Computed values

L12 Pd3Lu was studied in GGA-PBEsol, where its volume per atom equals 16.2 Å3/atom. When it is measured, the volume is 16.35 Å³/atom (diffraction).